{"formula": "Hg3S2Te", "sg": "#156", "xc": "DFT (PBE)", "shear modulus (Hill average) [GPa]": 13.24, "Young's modulus (Hill average) [GPa]": 35.97, "elastic constant C11 [GPa]": 63.82, "elastic constant C12 [GPa]": 31.93, "elastic constant C13 [GPa]": 29.11, "elastic constant C33 [GPa]": 73.92}
{"formula": "Ti4Hf2C5", "sg": "#166", "xc": "DFT (PBEsol)", "volume [Å³/atom]": 12.3}
{"formula": "Al7Ge2Si7", "sg": "P3m1", "xc": "DFT (r2SCAN)", "density [g/cm³]": 2.468, "mean distance to the nearest neighbour [Å]": 2.416, "lattice constant a [Å]": 3.770, "lattice constant c [Å]": 29.01, "mean distance from the Al site to its 4 nearest neighbours [Å]": 2.596}
{"formula": "MoSSe", "sg": "#187", "case": "P-6m2 configuration, 30% heteroatomic pairs", "xc": "DFT (LDA)", "energy relative to the P3m1 order [meV/atom]": 1.010}
{"formula": "bismuth manganite (BiMnO3)", "sg": "#146", "measured": "BiMnO3 (monoclinic perovskite, C2): ordered moment 3.2 μB (for Mn, 20 K, neutron powder diffraction)", "xc": "DFT (PBE)", "remark": "not the ground state; doubtful: the cells may differ in a second way, such as a distortion that only some of them made, so their differences needn't come from the stated change", "largest spin moment on one atom [μB]": 4.184}
{"formula": "half-Heusler LuNiSb", "case": "+3.6% (111) biaxial strain", "xc": "MACE-MPA-0 (machine-learned potential)", "remark": "without LO-TO splitting", "top optical phonon [cm-1]": 187}
{"formula": "RbMgBO3", "sg": "P63/mmc", "xc": "r2SCAN+rVV10", "lowest optical phonon at the zone centre (negative if imaginary) [cm⁻¹]": 94.20}
{"formula": "cadmium diarsenide (CdAs2)", "sg": "#98", "case": "+1% (001) biaxial strain", "xc": "PBEsol+D3(BJ)", "volume [Å³/atom]": 23.6}
{"formula": "LiNbO3-type zinc metatitanate", "sg": "#161", "measured": "a = 5.095, c = 13.718 Å (LiNbO3 type); ZnTiO3 (R-3): density 5.16 g/cm³", "xc": "DFT (PBE)", "lattice constant a [Å]": 5.140, "lattice constant c [Å]": 13.94, "density [g/cm³]": 5.035, "mean distance to the nearest neighbour [Å]": 1.903}
{"formula": "Zr3N4", "sg": "Fd-3m", "xc": "PET-OMat-S (machine-learned potential)", "energy of formation [eV/atom]": -1.60}
{"formula": "ordered Cd0.25Zn0.75O", "sg": "#156", "measured": "Cd0.25Zn0.75O (alloy, P63mc): band gap 2.46 eV (film, near-band-edge luminescence)", "xc": "HSE06@PBE", "computed smallest direct gap [eV]": 1.667}
{"formula": "ordered Sn0.5Ge0.5AlO3", "sg": "#146", "xc": "DFT (PBEsol)", "lattice constant a [Å]": 5.103, "lattice constant c [Å]": 13.63, "density [g/cm³]": 5.531, "mean distance to the nearest neighbour [Å]": 1.939, "shortest distance from Sn to its first shell of neighbours [Å]": 2.306, "longest distance from Sn to its first shell of neighbours [Å]": 2.306}
{"formula": "A15 Nb3Ga", "xc": "PW91", "density of states within about 0.2 eV of the Fermi level [states/eV per atom]": 1.478}
{"formula": "Y2CoGa8", "sg": "#123", "xc": "DFT (PBE)", "volume [Å³/atom]": 18.3}
{"formula": "CuMnTe2", "sg": "R-3m", "xc": "SevenNet-0 (machine-learned potential)", "shear modulus (Hill average) [GPa]": 24.56, "Young's modulus (Hill average) [GPa]": 65.14, "elastic constant C11 [GPa]": 93.53, "elastic constant C12 [GPa]": 43.74, "elastic constant C13 [GPa]": 50.00, "elastic constant C33 [GPa]": 87.33}
{"formula": "PTO (PbTiO3)", "sg": "#38", "case": "-3% (100) biaxial strain", "measured": "unstrained PbTiO3 (P4mm): density 7.96 g/cm³", "xc": "DFT (PBE)", "lattice constant a [Å]": 3.999, "lattice constant b [Å]": 5.528, "lattice constant c [Å]": 5.690, "density [g/cm³]": 8.003, "mean distance to the nearest neighbour [Å]": 1.999, "shortest distance from Pb to its first shell of neighbours [Å]": 2.460}